Calculated properties

Calculations on rhombohedral Sr3CaHfO6 (#167) with r²SCAN yield a ρ of 5.75 g/cc and an atomization energy per atom of 6.09 eV atom⁻¹.

With r2SCAN+rVV10, we obtain for marcasite-type OsTe2 (elements: metals) an E_form of the lowest-energy stoichiometric antisite pair of 5.22 eV.

Calculations on triclinic Li2GdScNb20O32 (#1) with r²SCAN yield a ρ of 5.94 g/cc, a ΔE vs. competing phases of 114 meV atom⁻¹ and an atomization energy per atom of 6.67 eV atom⁻¹.

With r²SCAN, we obtain for monoclinic LiSrNd3TiO8 (#8) (remark: 4f levels left out) a calculated smallest direct band-gap energy E_g,dir of 3.44 eV.

With r2SCAN+rVV10, we obtain for monoclinic GeAs2O7 (#4) a shear modulus of 37 GPa and a Young's modulus of 96 GPa.

Calculations on La3SnN (Pm-3m) with r²SCAN yield a bulk modulus B of 75 GPa.

With r²SCAN, we obtain for the (11-22) surface of LaPd5 (P6/mmm) a vacuum work function of 4.2 eV.

Calculations on the (001) tetragonal K5Ir8B8 surface (#139) with r2SCAN+rVV10 yield a surface energy γ of 0.2 J/m^2.

Calculations on BiMg2ScMo6O24 (Pc) with HSE06 yield a calculated band gap E_g of 3.2 eV.

Calculations on ZrFeP (P-62m) with r²SCAN yield a volume of 14 Å3/atom.

With r²SCAN, we obtain for hexagonal MnN (#194) a total magnetic moment per atom of 0.0 μB per atom.

With r²SCAN, we obtain for hexagonal ScCoSi2 (#194) a total magnetic moment per atom of 0.0 μB per atom.

With r²SCAN, we obtain for tetragonal Ba3Sc2O5I2 (#139) a bulk modulus B of 32 GPa.

With r²SCAN, we obtain for triclinic Zn16GaGe15N32 (#1) a volume of 11 Å3/atom.

Calculations on trigonal Dy4O5S (#164) with G₀W₀@r2SCAN, before the exciton (remark: 4f levels left out) yield a calculated G₀W₀ quasiparticle gap (excitonic effects neglected) of 4.95 eV.

Calculations on RuPdSi2 (P21) with r²SCAN yield a ρ of 8.28 g/cc, a ΔE vs. competing phases of 96 meV atom⁻¹, an atomization energy per atom of 5.48 eV atom⁻¹ and a DOS at the Fermi level of 0.09 per eV per atom.

With r²SCAN, we obtain for hexagonal RhZnAl2 (#194) a ρ of 6.10 g/cc, a ΔE vs. competing phases of 71 meV atom⁻¹, an atomization energy per atom of 4.11 eV atom⁻¹ and a DOS at the Fermi level of 0.27 per eV per atom.

Calculations on the (110) orthorhombic Ta4PtZn2 surface (#65) with r²SCAN yield a surface energy γ of 2.5 J/m^2.

With r2SCAN+U+rVV10, we obtain for rhombohedral Ni(NO3)2 (#148) a volume of 10 Å3/atom. Experimentally, Ni(NO3)2 (Pa-3) has a volume of 10.85 Å³/atom (diffraction).

Calculations on orthorhombic ZnBeGeSiN4 (#31) with HSE06 yield a total magnetic moment per atom of 0.0 μB per atom.

With r²SCAN, we obtain for hexagonal TiC (#194) a shear modulus of 163 GPa and a Young's modulus of 404 GPa. As measured, TiC (Fm-3m) has a shear modulus of 186 GPa (single crystal, 298 K) and a Young's modulus of 450 GPa.

With r²SCAN, we obtain for hexagonal Hf2CP (#194) a ρ of 10.95 g/cc, a ΔE vs. competing phases of 25 meV atom⁻¹, an atomization energy per atom of 7.17 eV atom⁻¹ and a DOS at the Fermi level of 0.37 per eV per atom.

Calculations on monoclinic Na16Ce9O25(O2) (#8) with r²SCAN yield a volume of 14 Å3/atom.

With r²SCAN, we obtain for hexagonal BaPtO3 (#194) an enthalpy of formation of -1.7 eV atom⁻¹.